Simulation summary

Q: What does rSCAN give for 3C-SiC (F-43m)?
A: The computed bandgap energy is 1.74 eV.
Experiment gives SiC (F-43m) a band gap of 2.4 eV (beta).

Task: estimate the GW (G₀W₀@PBE) result for WSeTe (P63mc, No. 186) (uniaxial strain ε = +2% along [11-20]).
Answer: computed bandgap energy 0.96 eV

Q: What does DFT (PBE) give for WVC2 (tungsten vanadium carbide) (P3m1, No. 156)?
A: The ΔE_f is 0.23 eV atom⁻¹.

Task: estimate the r2SCAN meta-GGA result for Zn2HgS2Se (Cm, No. 8).
Answer: computed bandgap energy 1.17 eV

Q: What does MACE-MPA-0 (machine-learned potential) give for Ge3Si5C4 (Pm) (remark: doubtful: it relaxed to a cell whose proportions differ from the given one's by over 8%)?
A: The volume per atom is 13.8 Å³/atom.

Q: What does PBE+U give for CdMnTe2 (cadmium manganese telluride) (Cm, No. 8) (uniaxial ε_[100] = +3%, ε_⊥ = 0)?
A: The highest spin magnetic moment among all atomic sites is 4.537 μB.

Task: estimate the DFT (PBE) result for CuH2AsO4 (Pna21, No. 33) (uniaxial strain ε = -1% along [010]).
Answer: volume per atom 12.9 Å³/atom

Task: estimate the DFT (PBEsol) result for InGaAlSb3 (indium gallium aluminum antimonide) (P3m1, No. 156) (uniaxial strain ε = +0.75% along [1-100]).
Answer: volume per atom 30.8 Å³/atom

Q: What does AM05 give for CdCrMnO4 (C2/c)?
A: The magnetization M is 0.00 μ_B/atom.

Task: estimate the GFN1-xTB (tight binding) result for ordered Sn0.25Ge0.125Si0.625 (Cm, No. 8).
Answer: θ_D from the mean sound velocity 323.7 K

Q: What does DFT-LDA give for WMoN2 (P63/mmc)?
A: The ΔE_f is -0.71 eV atom⁻¹.

Task: estimate the DFT (PBEsol) result for a two-dimensional (2D) nanosheet of ordered Mo0.25W0.75Se1.5Te0.5 (ε_yy = +2%, other strain components zero, y in-plane and ⊥ shortest lattice vector) (remark: doubtful).
Answer: E_vac − E_VBM 4.87 eV

Q: What does PET-OMAD-S (machine-learned potential) give for the Cu-Zn-Al compound Cu3Zn2Al5 (Cm, No. 8)?
A: The volume per atom is 14.5 Å³/atom.

Task: estimate the DFT (PBEsol) result for cubic lanthanum aluminum oxide (Pm-3m, No. 221).
Answer: unit cell dimension a 3.767 Å, theoretical density 6.643 g/cm^3, mean distance to the closest neighbouring atom 2.040 Å, shortest Al–neighbor distance in the first coordination shell 1.884 Å and longest Al–neighbour distance in the first coordination sphere 1.884 Å
In the lab, LaAlO3 (Pm-3m) shows a = 3.79 Å (perovskite, cubic perovskite cell). In the lab, LaAlO3 (pseudocubic perovskite, R-3c) shows a density of 6.51 g/cm³ (single crystal, 298 K).

Q: What does DFT (PBEsol) give for NaCl-type silver(I) chloride ((110) biaxial strain, ε_∥ = +3%, ε_⊥ = 0)?
A: The total energy per atom referenced to zero strain is 11.85 meV/atom and the ⟨σ_∥⟩ (tension positive) is 3.023 GPa.

Q: What does DFT-LDA give for ZnO (P42/mnm)?
A: The volume per atom is 12.0 Å³/atom.
Experimentally, ZnO (P63mc) has a volume of 11.90 Å³/atom (298 K, diffraction).